Task: estimate the evGW0@r2SCAN result for K2CdGeSe4 (space group I-4).
Answer: calculated smallest direct gap 3.264 eV and median energy of the optical transitions 6.964 eV

Q: What does HISS+SOC give for C4H4N6O5 (space group P21/c)?
A: The calculated smallest direct gap is 3.030 eV.

Task: estimate the DD-RSH-CAM result for NaBaCdSb (space group F-43m).
Answer: calculated smallest direct gap 0.740 eV

Q: What does HSE06 give for Sb2MoO6 (space group Aea2)?
A: The calculated smallest direct gap is 2.935 eV.

Q: What does HSE06 give for ordered PbMgS0.5Se1.5 (space group P4mm)?
A: The calculated smallest direct gap is 1.590 eV.

Task: estimate the vdW-DF-cx result for C18H8N4O2 (space group C2/m) (at 1.5 GPa).
Answer: calculated smallest direct gap 1.353 eV

Task: estimate the DD-r2SCANH result for CCl3F3Si (space group C2/m).
Answer: calculated smallest direct gap 10.58 eV

Q: What does GW (G₀W₀@r2SCAN) give for a 2D form of ordered SnSe0.5Te0.5?
A: The calculated smallest direct gap is 0.963 eV.

Task: estimate the TPSS result for Sr3Ge2O7 (space group I4/mmm) (+1.5% axial strain in the [110] direction).
Answer: calculated smallest direct gap 2.325 eV

Measurements on ZnMoO4 (P2/c) find a band gap of 3.17 eV (powder, diffuse reflectance).
Q: What does HSE06 give for ZnMoO4 (space group P2/c)?
A: The calculated smallest direct gap is 3.737 eV and the median energy of the optical transitions is 7.957 eV.

Task: estimate the evGW0@PBEsol result for PbGaBO4 (space group Pnma).
Answer: calculated smallest direct gap 4.815 eV

Task: estimate the GW (G₀W₀@PBEsol) result for LaInS2 (space group R-3m).
Answer: calculated smallest direct gap 2.670 eV

Q: What does HSE06 give for Pb2SnSTeSe (space group Cm)?
A: The calculated smallest direct gap is 0.451 eV.

Q: What does HSE06 give for SrSn3Ti4O12 (space group Amm2) (at 8 GPa)?
A: The calculated smallest direct gap is 1.953 eV.

Task: estimate the HSE06 result for KSc2NbO6 (space group C2/m).
Answer: calculated smallest direct gap 4.911 eV

Task: estimate the HSE06 result for Ca2Zr3O8 (space group C2/m).
Answer: calculated smallest direct gap 5.548 eV

Measurements on LuVO4 (I41/amd) find a band gap of 3.8 eV (single crystal).
Task: estimate the HSE06 result for zircon-type LuVO4 (space group I41/amd).
Answer: calculated smallest direct gap 4.569 eV, shear modulus (Hill average) 57.25 GPa, Young's modulus (Hill average) 151.9 GPa, elastic constant C11 264.3 GPa, elastic constant C12 51.14 GPa and elastic constant C13 93.51 GPa

Task: estimate the HSE06 result for ordered Hg0.25Zn0.75S0.25Se0.75 (space group Cm) (biaxially strained by +2.4% in the (001) plane, cell otherwise fixed).
Answer: calculated smallest direct gap 1.464 eV

Q: What does mTASK give for Ga2Al4N3P3 (space group Cm) (-2% biaxial strain parallel to (100))?
A: The calculated smallest direct gap is 1.186 eV.

Task: estimate the Hartree-Fock result for LaInCl6 (space group C2/c) (using the YInCl6 cell parameters).
Answer: calculated smallest direct gap 12.40 eV

Task: estimate the rVV10 result for CS2 (space group P42/mnm).
Answer: calculated smallest direct gap 2.668 eV

Task: estimate the r2SCAN result for CdZnAsH (space group R-3m).
Answer: calculated smallest direct gap 1.410 eV

Task: estimate the HSE06 result for Ba2SrHgO4 (space group P2/m).
Answer: calculated smallest direct gap 2.627 eV

When unstrained Cu2ZnSiS4 (wurtz-stannite, Pmn21) is measured, the smallest direct gap is 3.32 eV (300 K).
Task: estimate the HSE06 result for Cu2ZnSiS4 (space group Pc) (-3% biaxial strain parallel to (001)).
Answer: calculated smallest direct gap 3.130 eV, energy relative to the unstrained cell 15.61 meV/atom and mean in-plane stress, positive in tension -4.189 GPa